We ran r2SCAN0 on SnZnCu2Se4 (I-42m, tetragonal) and found that its calculated smallest valence-to-conduction band separation at the same k-point is 1.60 eV. Measurements on SnZnCu2Se4 (tetragonal, I-4) find a band gap of 1.0 eV.
When SnAu2K2S4 (P-1, triclinic) is calculated with PBE, the E_form is -0.70 eV atom⁻¹.
We ran PBEsol on scheelite-type MoCaO4 (I41/a, tetragonal) (remark: of the electrons alone, at long wavelengths) and found that its optical index n is 2.02 and its double refraction is 0.0116. Experimentally, MoCaO4 (I41/a) has a refractive index of 1.97 (powellite, at 589 nm, single listed index) and a size of the birefringence of 0.011 (powellite, at 589 nm).
We ran r2SCAN0 on CdCeCsSe3 (Cmcm, orthorhombic) and found that its E_form is -1.79 eV atom⁻¹.
We ran r2SCAN+D3 on phenakite-type BeLi2F4 and found that its lattice parameter along the a axis is 13.183 Å and its c is 8.821 Å. Experimentally, it has a = 13.19, c = 8.87 Å (H1_3 type).
When CsLaP4O12 (P21) (on the r2SCAN structure) is calculated with r2SCANh, the calculated smallest valence-to-conduction band separation at the same k-point is 6.97 eV.
When β-AgI (P63mc) is calculated with LAK, the isotropic shear modulus is 5.35 GPa, the effective isotropic Young modulus Y is 15.0 GPa, the orientation-averaged Poisson's ratio is 0.405, the elastic stiffness constant C11 is 33.7 GPa, the elastic stiffness constant C12 is 24.1 GPa and the elastic stiffness constant C13 is 21.0 GPa. Experiment gives it a shear modulus of 4.39 GPa (wurtzite, 298 K, Hill average of measured single-crystal constants, ultrasonic pulse), a Young's modulus of 12 GPa (β), a Poisson's ratio of 0.4 (β), a C11 of 29.3 GPa (wurtzite, 298 K), a C12 of 21.3 GPa (295 K) and a C13 of 19.6 GPa (β, single crystal, 298 K, constant electric field).
When MgCs2Ge3Se8 (P212121, orthorhombic) is calculated with r2SCAN+rVV10, the lattice parameter along the a axis is 7.677 Å, the unit-cell edge length b is 12.608 Å and the c is 17.796 Å. Experimentally, it has a = 7.663, b = 12.724, c = 17.772 Å (293 K, diffraction, on the paper's own axes).
We ran r2SCAN on pseudowollastonite-type SrSiO3 and found that its V/N is 14.9 Å³/atom. Experimentally, it has a volume of 14.87 Å³/atom (293 K, diffraction).
We ran BEEF-vdW on alpha-Zn2SiO4 and found that its E_form is -2.06 eV atom⁻¹. Measurements on Zn2SiO4 (R-3) find a formation enthalpy of -1636.7 kJ/mol, or -2.4233 eV/atom (298 K).
When orthorhombic VInO4 is calculated with PBEsol, the V/N is 13.6 Å³/atom. Experiment gives VInO4 (Cmcm) a volume of 13.53 Å³/atom (diffraction).
We ran PBE0 on ZnCaOS (P63mc, hexagonal) (structure from r2SCAN relaxation) and found that its calculated smallest valence-to-conduction band separation at the same k-point is 4.73 eV. Experimentally, it has a band gap of 4.27 eV (powder, diffuse reflectance).
When CuDyGe (P63mc, hexagonal) is calculated with rVV10, the V/N is 19.3 Å³/atom.
When linnaeite (Co3S4) is calculated with PBE, the lattice parameter along the a axis is 9.292 Å. Measurements on Co3S4 (Fd-3m) find a = 9.42 Å (H1_1 (spinel type), diffraction).
When 2H-WSe2 (P63/mmc) is calculated with PBE0 (remark: without LO-TO splitting), the highest-frequency Γ mode without LO–TO splitting is 321 cm⁻¹. In experiments on WSe2 (P63/mmc), the highest zone-centre phonon is 310 cm⁻¹ (resonant Raman scattering).
When Li2SO4·H2O (P21, monoclinic) (structure from r2SCAN relaxation) is calculated with r2SCANh, the calculated energy band gap is 7.41 eV.